First-principles data

With a fit to the RPA's screening (on r²SCAN's bands), we obtain for Al4B6O15 (R3) a range-separation parameter of 1.45 Å⁻¹.

Calculations on lutetium plutonium oxide (LuPuO4) (I41/amd, no. 141) with r²SCAN yield a highest magnetic moment on any atom of 2.92 μ_B, a net magnetization of 0.48 T and a magnetic energy difference ΔE = E_other − E_FM (lowest-energy other order) of 9 meV per magnetic atom.

Calculations on La3WO6(BO3) (P63, no. 173) with r²SCAN yield a volume per atom of 13.6 Å^3/atom. Experiment gives La3WO6(BO3) (P63) a volume of 13.25 Å³/atom (diffraction).

Calculations on the (001) surface of Bi2CuO4 (P-1) with r²SCAN+U+rVV10 yield a surface energy per unit area of 0.42 J/m^2.

Calculations on Si7C7H9 (Cm, no. 8) with HSE06 yield a calculated VBM–CBM gap of 3.46 eV.

Calculations on InGaN2 (P-4m2) (temperature: 300, doping: 20) with a constant relaxation time in r²SCAN with spin-orbit coupling yield a CRTA Seebeck coefficient α at a p-type carrier density of 10²⁰ cm⁻³ and 300 K of 132 μV K⁻¹.

Calculations on the (100) surface of lanthanum orthotantalate (Pna21, no. 33) with r²SCAN yield an E_vac − E_VBM of 6.54 eV.

With HSE06, we obtain for Na2H3IO6 (R3, no. 146) a calculated VBM–CBM gap of 4.66 eV.

Calculations on barium bismuth scandium oxide (Ba20Bi3Sc8O28) (P4/mmm, no. 123) with r²SCAN yield a volume per atom of 20.6 Å^3/atom.

With r²SCAN, we obtain for the (01-11) surface of nickel gallium aluminum silicide (Ni2GaAlSi) (P3m1, no. 156) an adsorption energy of the undissociated H2 molecule with the r²SCAN meta-GGA of -0.13 eV.

With HSE06, we obtain for erbium copper tungsten oxide (ErCuW2O8) (P2/c, no. 13) (remark: 4f levels left out) a calculated E_g (direct) of 2.28 eV.

Calculations on lutetium indium oxide (LuIn3O6) (R3, no. 146) with r²SCAN yield a crystal density of 7.87 g/cm^3, an E_compound − E_competing phases of 39 meV atom⁻¹ and a crystal binding energy relative to isolated atoms of 5.17 eV/atom.

Calculations on intermetallic PdSn2 (Fm-3m, no. 225) with r²SCAN yield a modulus of rigidity of 24 GPa and a Young's modulus (Y) of 67 GPa.

With HSEsol, we obtain for LiMg26Se26At (F-43m) a net magnetization of 0.00 Bohr magnetons per atom.

With r²SCAN, we obtain for intermetallic CsKPd (Pnma, no. 62) a crystal density of 3.93 g/cm^3, an E_compound − E_competing phases of 79 meV atom⁻¹ and a crystal binding energy relative to isolated atoms of 1.83 eV/atom.

Calculations on silver aluminum ditelluride (I-42d, no. 122) with r²SCAN+rVV10 yield a crystal density of 5.36 g/cm^3, an E_compound − E_competing phases of -32 meV atom⁻¹ and a crystal binding energy relative to isolated atoms of 3.38 eV/atom.

With HSE06+D3, we obtain for Mg5SeS4 (I4/mmm, no. 139) a formation energy of -1.66 eV/atom.

With r²SCAN, we obtain for NaNb2O5 (Cmcm) a bulk modulus of 143 GPa.

Calculations on thallium beryllium chloride (Tl3BeCl5) (I4/mcm, no. 140) with r²SCAN+rVV10 yield a volume per atom of 26.1 Å^3/atom.

Calculations on CaPbS2 (Fd-3m) with HSE06 yield a calculated E_g (direct) of 2.88 eV.

Calculations on beryllium hafnium telluride (BeHfTe) (P-3m1, no. 164) with r²SCAN yield a crystal density of 8.32 g/cm^3, an E_compound − E_competing phases of 198 meV atom⁻¹, a crystal binding energy relative to isolated atoms of 4.60 eV/atom and a density of states at the Fermi level of 0.60 per eV per atom.

Calculations on lanthanum tin nitride (La3SnN) (Pm-3m, no. 221) with r²SCAN+rVV10 yield a modulus of rigidity of 46 GPa and a Young's modulus (Y) of 115 GPa.

Calculations on aluminium nitride with r²SCAN yield a calculated VBM–CBM gap of 4.88 eV. Experimentally, it has a band gap of 6.2 eV (wurtzite, 300 K, direct).

Calculations on intermetallic CaEu2Zn (P4/mmm, no. 123) with r²SCAN yield an average vacancy-set energy of 1.33 eV.

Calculations on Sc7As3Se (P4/nmm, no. 129) with r²SCAN (remark: the magnetic order is undecided) yield a net magnetization of 0.12 Bohr magnetons per atom.

Calculations on intermetallic Mn2Ni5Al (P4/mmm, no. 123) with r²SCAN yield a volume per atom of 11.6 Å^3/atom.

With rev-vdW-DF2, we obtain for Rb4Li3CuSe2S2 (P-4m2, no. 115) a formation energy of -1.11 eV/atom.

With HSE06, we obtain for Na4Cu6Cd2As4S13 (I-42m, no. 121) a calculated E_g (direct) of 2.41 eV, a crystal density of 3.52 g/cm^3 and an E_compound − E_competing phases of 30 meV atom⁻¹.

Calculations on sodium hafnium nitride (NaHf4N5) (Immm, no. 71) with HSE06 yield a calculated VBM–CBM gap of 0.00 eV.

With r²SCAN+rVV10, we obtain for SrGaSbO (P63mc) a formation energy of -1.67 eV/atom.

Calculations on K2Dy2Cu4Sc2S9 (C2/m, no. 12) with r²SCAN (remark: 4f moments left out) yield a net magnetization of 0.00 Bohr magnetons per atom.

Calculations on Y3Sc2Al3O12 (Ia-3d) with r²SCAN yield a formation energy of -3.71 eV/atom.